First-principles data

When ordered Sn0.25Si0.25Ge0.5 in I-42d (ε_biax = -3% in the (001) plane) is calculated with DFT (PBEsol), the energy relative to the unstrained structure is 17.33 meV atom⁻¹ and the average in-plane stress (tensile positive) is -3.840 GPa.

We ran DFT (PBEsol) on InBPSb in Pmm2 and found that its atomic volume is 21.1 Å³/atom.

When α-NaOH in Cmcm (+4.5% biaxial strain in the (001) plane, other dimensions held) is calculated with SCAN, the hole effective mass (harmonic mean over directions) is 1.523 m_e.

We ran GW (G0W0@LDA) on NaCl-type rubidium iodide (0.5 GPa) and found that its calculated lowest direct band-gap energy E_dir is 5.933 eV. Experimentally, RbI (rocksalt, Fm-3m) at ambient pressure has a band gap of 6.1 eV.

When CdGeSe2 in I4/mcm is calculated with DFT-LDA (remark: doubtful: it relaxed to a cell whose proportions differ from the given one's by over 8%), the frequency of the lowest Γ-point optical mode (negative values denote imaginary frequencies) is -62.37 cm⁻¹.

When SrPbHf2O6 in Pmm2 (ε_biax = +3% in the (001) plane, all other strains zero) is calculated with MACE-MPA-0 (machine-learned potential), the energy relative to the unstrained structure is 27.31 meV atom⁻¹ and the average in-plane stress (tensile positive) is 9.369 GPa.

We ran revPBE+D3(BJ) on cesium strontium chloride (CsSrCl3) in P1 (using the CsSrBr3 cell parameters) and found that its conduction-band effective mass is 0.47 m_e.

When ZnSiN2 in R-3m is calculated with DFT-LDA, the B0 is 264 GPa.